Computed values

With DFT-HSE06, we obtain for zinc tin trioxide (010) (Pnc2) (7.8-Å-thick slab) a valence band maximum below the vacuum level of 6.74 eV. Calculations on CdAg₂SiS₄ (100) (I4̄2m) (5.5-Å-thick slab) with DFT-PBEsol yield a valence band maximum below the vacuum level of 5.95 eV. With HSE06+D3(BJ), we obtain for a two-dimensional crystal of SnTeS₄ (Pmn2₁) (2L) a valence band maximum below the vacuum level of 6.28 eV. Calculations on ordered Sn₀.₇₅Ge₀.₂₅O₂ (001) (Immm) (10.0-Å-thick slab) with DFT-PBEsol yield a valence band maximum below the vacuum level of 7.22 eV. With optB86b-vdW, we obtain for a two-dimensional crystal of PtSnHfSe₆ (R3) (3L) a valence band maximum below the vacuum level of 5.87 eV. With r2SCAN+D3(BJ)+SOC, we obtain for a sheet of WMo2S6 (Cm) (4 layers) (remark: doubtful) a valence band maximum below the vacuum level of 5.50 eV. With r2SCAN+rVV10, we obtain for PbGeTeO₆ (112̄0) (P312) (5.1-Å-thick slab) a valence band maximum below the vacuum level of 6.84 eV. With DFT-HSE06, we obtain for Cs₂SiH₆ (112̄0) (P3̄m1) (11.5-Å-thick slab) a valence band maximum below the vacuum level of 4.33 eV. Calculations on Zn₂MgO₃ (101̄0) (P3̄m1) (5.2-Å-thick slab) with HSE12s yield a valence band maximum below the vacuum level of 6.05 eV. Calculations on the (010) surface of ZnTe (Pmmn) (13.2 Å film) with PBEsol+D3(BJ) yield a valence band maximum below the vacuum level of 5.10 eV. Experimentally, ZnTe (cubic) has an ionisation energy of 5.76 eV (298 K, photoelectric threshold). With BEEF-vdW, we obtain for a two-dimensional crystal of ScPoBr (Pmmn) (layer number N = 1) a valence band maximum below the vacuum level of 5.08 eV. Calculations on a two-dimensional crystal of Lu₂CAt₂ (P3̄m1) (layer number N = 1) with r2SCAN+D3(BJ) yield a valence band maximum below the vacuum level of 4.39 eV. Calculations on a two-dimensional crystal of MoWS₃Se (Pmc2₁) (layer number N = 1) with r2SCAN+D3(BJ)-ATM (remark: doubtful) yield a valence band maximum below the vacuum level of 6.09 eV. With r2SCAN+D3(BJ)-ATM, we obtain for the (010) surface of K3Na2I5 (Immm) (6.8 Å film) a valence band maximum below the vacuum level of 6.07 eV. With HSEsol, we obtain for ordered MgSe₀.₅Te₀.₅ (110) (P4/mmm) (11.4-Å-thick slab) a valence band maximum below the vacuum level of 5.74 eV. Calculations on ordered Mg₀.₅Zn₀.₅Se (010) (Pna2₁) (8.2-Å-thick slab) with GAM yield a valence band maximum below the vacuum level of 5.99 eV. With DFT-r2SCAN, we obtain for GaCdCuS₃ (010) (Cm) (3.8-Å-thick slab) a valence band maximum below the vacuum level of 5.39 eV. Calculations on a sheet of SiBiTe3 (R-3) (1 layer) with sX-LDA yield a valence band maximum below the vacuum level of 5.79 eV. Calculations on silver antimony disulfide (100) (Pnma) (6.2-Å-thick slab) with DFT-r2SCAN yield a valence band maximum below the vacuum level of 5.63 eV. Calculations on AlP₃ (101̄1) (R3̄m) (10.2-Å-thick slab) with v2-sregTM yield a valence band maximum below the vacuum level of 4.78 eV. With DFT (LDA), we obtain for elemental silicon (010) (P2₁/m) (slab thickness 5.8 Å, H-passivated) a valence band maximum below the vacuum level of 5.40 eV. With rMS-RPBEl, we obtain for a two-dimensional crystal of HfSn₂SiO₆ (R3) (2L) (remark: doubtful) a valence band maximum below the vacuum level of 4.79 eV. Calculations on the (11-20) surface of Al4PAsSb2 (P3m1) (10.3 Å film) with DFT (LDA) yield a valence band maximum below the vacuum level of 5.19 eV. With SG4, we obtain for a two-dimensional crystal of ordered GeS₀.₅Te₀.₅ (Pmc2₁) (4L) (remark: doubtful) a valence band maximum below the vacuum level of 3.87 eV. Calculations on Ca₃SeC₃ (112̄0) (P6̄m2) (4.0-Å-thick slab) with TASK yield a valence band maximum below the vacuum level of 2.76 eV. Calculations on cesium lead tribromide (100) (Cmcm) (6.7-Å-thick slab) with HISS+SOC yield a valence band maximum below the vacuum level of 5.22 eV. In the lab, CsPbBr3 (perovskite, Pnma) shows an ionisation energy of 5.5 eV (film, ultraviolet photoelectron spectroscopy). With r2SCAN+D3(BJ)-ATM, we obtain for KClF₂ (112̄0) (R3̄m) (6.5-Å-thick slab) a valence band maximum below the vacuum level of 6.52 eV. Calculations on a two-dimensional crystal of SnP₂O₆F₂ (P3̄) (layer number N = 1) with DFT (LDA) yield a valence band maximum below the vacuum level of 8.88 eV. Calculations on MgSiPAs (010) (Cc) (8.3-Å-thick slab) with DFT (LDA) yield a valence band maximum below the vacuum level of 5.34 eV. Calculations on the (110) surface of CaPtAs (Pmc21) (7.8 Å film) with DFT-HSE06 yield a valence band maximum below the vacuum level of 3.67 eV. Calculations on ZrBa₂Li₂S₅ (010) (C2/m) (6.0-Å-thick slab) with DFT-r2SCAN yield a valence band maximum below the vacuum level of 4.58 eV. Calculations on a (001)-oriented slab of zinc tungsten oxide (t_film ≈ 8 Å, surface ∥ parent {101}_tet, Se replacing the outermost O) with DFT-r2SCAN yield a valence band maximum below the vacuum level of 5.98 eV.